Computed values

Q: What does PET-OMat-S (machine-learned potential) give for AuIn (space group #194)?
A: The volume is 23.6 Å³/atom.

Q: What does r2SCAN meta-GGA give for Sr2GeO4 (space group #70)?
A: The volume is 16.1 Å³/atom.

Experiment gives Ba5Ta4O15 (P-3m1) a volume of 14.29 Å³/atom (298 K, diffraction).
Task: estimate the HSE06 hybrid DFT result for hexagonal perovskite Ba5Ta4O15.
Answer: volume 14.3 Å³/atom

Task: estimate the PET-OMat-S (machine-learned potential) result for LiCaGaN2 (space group P21/c).
Answer: volume 12.0 Å³/atom

Q: What does MACE-MPA-0+D3(BJ) (machine-learned potential) give for Rb2TlTb3S6 (space group #12)?
A: The volume is 26.5 Å³/atom.

Q: What does MACE-MPA-0 (machine-learned potential) give for TaW2Mo8 (space group #12)?
A: The volume is 16.0 Å³/atom.

Task: estimate the DFT (PBEsol) result for Ag2Cr2SnS6 (space group #12).
Answer: volume 21.6 Å³/atom

Q: What does MACE-MPA-0 (machine-learned potential) give for CsKIn2O2 (space group P1)?
A: The volume is 27.6 Å³/atom.

Q: What does vdW-DF2 give for Si8P7N (space group #8)?
A: The volume is 20.9 Å³/atom.

Task: estimate the PET-OMAD-S (machine-learned potential) result for Sr8Te3Se3 (space group C2/m).
Answer: volume 36.8 Å³/atom

Task: estimate the DFT (PBEsol) result for V5Mo3 (space group P4/mmm).
Answer: volume 13.7 Å³/atom

Task: estimate the HSE06 hybrid DFT result for Ga4TaNb3O16 (space group C2).
Answer: volume 10.6 Å³/atom